Compound; Space group; Theory; Result; experiment
VIrPt2; Ama2; r²SCAN; E_f -0.47 eV per atom; -
KNa2MgH5; Immm; r²SCAN; "c-axis electron effective mass 0.45 m_e; electron m* (∥ a) 0.52 m_e; me* along b 0.85 m_e"; -
FeGa2S4; I-4; r²SCAN; "Néel temperature 1.9 K; mean-field estimate of the ordering temperature 8.3 K; Curie–Weiss temperature -15 K; magnon band width 1.3 meV"; FeGa2S4 (P-3m1): Curie-Weiss temperature = -160 K (from the magnetic susceptibility)
Sc12HfIn3; P4/mmm; r²SCAN; "occupation n_3d per Sc atom 1.8; EF-referenced center of mass of the occupied Sc 3d partial DOS -1.00 eV; occupation n_5d per Hf atom 3.2; EF-referenced center of mass of the occupied Hf 5d partial DOS -0.89 eV; occupation n_5s per In atom 1.3; EF-referenced center of mass of the occupied In 5s partial DOS -5.85 eV"; -
Cu2Au6Zn; P42/mnm; r²SCAN; "zz component of the Cu electric-field-gradient tensor in its principal axis system -0.79 ×10²¹ V/m²; EFG asymmetry parameter η at the Cu site 0.19; Cu quadrupolar coupling magnitude 4.22 MHz; highest nuclear quadrupole resonance frequency of copper 2.12 MHz; zz component of the Zn electric-field-gradient tensor in its principal axis system 1.83 ×10²¹ V/m²; EFG asymmetry parameter η at the Zn site 0.58"; -
LaRhPd4; Cmmm; r²SCAN; N(EF) 0.79 per eV per atom; -
TaRuAs; Pnma; r²SCAN; "Ru quadrupolar coupling magnitude 7.47 MHz; highest nuclear quadrupole resonance frequency of ruthenium 1.99 MHz; zz component of the As electric-field-gradient tensor in its principal axis system 1.76 ×10²¹ V/m²; EFG asymmetry parameter η at the As site 0.28; As quadrupolar coupling magnitude 13.2 MHz; highest nuclear quadrupole resonance frequency of arsenic 6.69 MHz"; -
Sc5Mg2Pd2Ga; P4/mbm; r²SCAN; "σ_abs/V for a small spherical nanoparticle in water at λ = 400–700 nm 22 μm²/μm³; σ_abs/V for a small spherical nanoparticle in water at λ = 700–1350 nm 6.6 μm²/μm³"; -
Sr3WN3; Cmcm; r²SCAN; "ħω_p 1.54 eV; square root of the mean-square Fermi velocity 2.34 ×10⁵ m/s; ρλ 52.5 ×10⁻¹⁶ Ω m²; plasma frequency along the direction where it is lowest 1.23 eV; maximum Drude plasma frequency 2.03 eV; ρλ product along the best axis 34.0 ×10⁻¹⁶ Ω m²"; -
Sr5CaAu6; Immm; r²SCAN; "ħω_p (intraband, unscreened) 5.51 eV; smallest principal Drude plasma energy ħω_p 5.35 eV; position of the lowest plasmon resonance 10.75 eV; −ε′/ε″ (633 nm) 0.98; absorptance averaged over the solar spectrum in the opaque limit 36 %; fraction of daylight transmitted by a 10-nm-thick film 67 %"; -
V15Mn; Cmmm; r²SCAN; "V 3d partial density of states at the Fermi level per eV per V atom 1.19; Mn 3d partial density of states at the Fermi level per eV per Mn atom 0.71"; -
BaNb2O3(AsO4)2; R-3m; r²SCAN; inverse volume compressibility 75.0 GPa; -
FeReF6; C2/m; r2SCAN+U; "magnetic ordering (Curie) temperature 89 K; mean-field estimate of the ordering temperature 124 K; Curie–Weiss temperature -123 K; magnon band width 22 meV; magnon stiffness constant D 302 meV Å²; exchange stiffness parameter 1.1 pJ/m"; -
Y6PtAg5; Cmmm; r²SCAN; "450 nm reflectance 33 %; 550 nm reflectance 40 %; 633 nm reflectance 52 %; 650 nm reflectance 55 %"; -
V2Pd2C; R-3m; r²SCAN; "G 79.8 GPa; Young's modulus 212 GPa; Poisson's ratio ν 0.33; mass per unit volume 8.78 g/cm³; inverse volume compressibility 203 GPa; AU 0.42"; -
K2LaPaSe4; P2/m; r2SCAN+rVV10; "average QTAIM charge of K 0.79 e; average QTAIM charge of La 1.80 e; average QTAIM charge of Pa 1.94 e; average QTAIM charge of Se -1.33 e"; -
LaNi2Si; P63/mmc; r²SCAN; "450 nm reflectance 47 %; 550 nm reflectance 50 %; 633 nm reflectance 55 %; 650 nm reflectance 55 %"; -
BaY2In2; P4/mbm; r²SCAN; "Y–In nearest-neighbor distance 3.22 angstrom; shortest Ba–Ba bond length 3.47 angstrom"; -
Ru2RhGa3; Cmmm; r²SCAN; "ε′(633 nm) 3.7; imaginary permittivity ε″ at 633 nm 9.2"; -
Na2CdSi2O6; Pmn21; r2SCAN + SOC; "spin-splitting energy ΔE (VB) 0.00 meV; CB spin splitting 0.00 meV"; -
LaPd2Au2Zn; Cmmm; r²SCAN; "elastic stiffness C11 186 GPa; elastic stiffness C12 83.6 GPa; elastic stiffness C13 92.7 GPa; elastic stiffness C22 198 GPa; elastic stiffness C23 85.3 GPa; elastic stiffness C33 212 GPa"; -
cubic potassium bromoplatinate; -; r2SCAN+rVV10; "Pt–Br nearest-neighbor distance 2.48 angstrom; K–Br nearest-neighbor distance 3.62 angstrom"; -
TlAg2SbCl6; R-3; r2SCAN+rVV10 shifted to the HSE06 gap; "refractive index extrapolated to infinite wavelength 2.13; electronic dielectric constant 4.52; n(589 nm) 2.24; long-wavelength Δn 0.034; Δn at 589 nm 0.035; Abbe's number 12"; -
Ta3WSe2S6; Imm2; r2SCAN+rVV10; "average QTAIM charge of Ta 1.78 e; average QTAIM charge of W 1.47 e; average QTAIM charge of Se -0.75 e; average QTAIM charge of S -0.89 e"; -